Calculated properties

Formula  Symmetry  Functional  Remark  Pugh's ductility index (B/G)  Longitudinal acoustic velocity [km s⁻¹]  Transverse speed of sound [km s⁻¹]  Mean sound speed [km s⁻¹]  Debye temperature TD [K]  κ_min [W/m-K]  expt.
CuRbBr3  I4/mmm, no. 139  r2SCAN+rVV10  -  2.77  2.58  1.27  1.43  140  0.31  -
Ga9Zn2Mg3  Immm, no. 71  r²SCAN  metallic, and in good metals electrons carry most of the heat  8.95  3.60  1.12  1.28  146  0.48  -
Y3GeN2  P63/mmc, no. 194  r²SCAN  metallic, and in good metals electrons carry most of the heat  1.52  6.38  3.78  4.19  479  1.1  -
Al8RhY2  P4/mmm, no. 123  r²SCAN  metallic, and in good metals electrons carry most of the heat  1.29  6.83  4.21  4.65  524  1.2  -
ZnPtNi2Sc4  R-3m, no. 166  r²SCAN  metallic, and in good metals electrons carry most of the heat  2.57  4.99  2.52  2.83  329  0.85  -
HfNiRhPt  Pmmm  r²SCAN  metallic, and in good metals electrons carry most of the heat  1.96  5.01  2.76  3.08  374  0.98  -
CsSmCdSe3  Cmcm  r2SCAN+rVV10  -  1.53  2.99  1.77  1.96  184  0.36  -
CuPtNiHf  I-4m2, no. 119  r²SCAN  metallic, and in good metals electrons carry most of the heat  2.70  4.54  2.26  2.54  311  0.86  -
BiWO4  Cmcm  r2SCAN+U  metallic, and in good metals electrons carry most of the heat  2.12  4.95  2.67  2.98  370  1.0  -
SnCoU  P-62m, no. 189  r²SCAN  metallic, and in good metals electrons carry most of the heat  1.90  3.97  2.21  2.46  271  0.64  Debye temperature 194 K (Fe2P type)
CsI  Fm-3m, no. 225  r2SCAN+rVV10  -  2.43  2.13  1.10  1.23  95  0.16  CsI (CsCl structure, Pm-3m): longitudinal speed of sound 2.212 km/s (polycrystal, derived from elastic constants and density, VRH average); CsI (CsCl type, Pm-3m): transverse speed of sound 1.276 km/s (286 K, Hill average of single-crystal elastic constants, ultrasonic pulse); CsI (Pm-3m): Debye temperature 126 K (from the elastic constants, on a single crystal)
Ba3YBi2O9  P-3m1  r²SCAN  metallic, and in good metals electrons carry most of the heat  1.74  5.50  3.14  3.49  410  1.0  -